crystal; symmetry; case; experiment; functional; remark; result
C14H14N4O6; P-1; -; -; OFR2; -; calculated band gap 1.95 eV
Cs3NbSe2Te2; Fmm2; -; -; HSE06; -; electron effective mass 0.94 m0
Ni3B; I-42m; -; Ni3B (orthorhombic, Pnma): formation enthalpy -0.23 eV/atom (298 K); SOGGA; doubtful: it includes the strain energy of another functional's geometry; E_form -0.29 eV per atom
Mg2CdAs2O8; P-1; cell parameters taken from Mg2CuAs2O8; -; PBEsol; -; "average nearest-neighbor distance ⟨dNN⟩ 1.775 Å; average distance from the Cd site to its 4 nearest neighbors 2.161 Å"
MgCdZn2S4; R3m; -; -; HSE06; doubtful: it includes the strain energy of another functional's geometry; E_form -1.02 eV per atom
Zr3Ni4; I4/mmm; -; -; EAM (force field); doubtful: it relaxed to a cell whose proportions differ from the given one's by over 8%; "single-crystal elastic constant C44 68.81 GPa; Poisson's ratio (Voigt–Reuss–Hill average) 0.328; longitudinal sound speed in the polycrystalline material 4.939 km/s; transverse acoustic velocity vT in polycrystalline form 2.501 km/s; θD from the mean sound velocity 338.4 K"
Ru4CoAu4; I4/mmm; (100) biaxial strain, ε = -3.6%; -; LDA (VWN); -; "density of electronic states g(E) within roughly 0.2 eV on either side of the Fermi level 1.206 states/eV per atom; spin polarization near the Fermi level -21.72 %; largest single-site spin moment (m_max) 1.726 μB"
C6F4BrNO; P21; -; -; r2SCAN+D3(BJ); doubtful: two programs disagree under rVV10; electron effective mass 3.38 m0
La4RuAg2; C2/m; at a pressure of 6 GPa; -; HSE06; -; density of electronic states g(E) within roughly 0.2 eV on either side of the Fermi level 0.538 states/eV per atom
Ca5PdAg4; P4/mmm; -0.5% axial strain in the [100] direction; -; HSE06; -; "density of electronic states g(E) within roughly 0.2 eV on either side of the Fermi level 0.467 states/eV per atom; E_strain 0.112 meV atom⁻¹; stress along the uniaxial loading direction (positive for tension) -0.243 GPa"
UAsTe; I4/mmm; -; saturation moment per atom 0.43 μB (magnetization); N12-SX; -; magnetic moment per atom 0.68 μB per atom
Ba5AuZn4; P4/mmm; -; -; HSE06; without LO-TO splitting; highest phonon wavenumber at q = 0 (without LO–TO splitting) 97 cm-1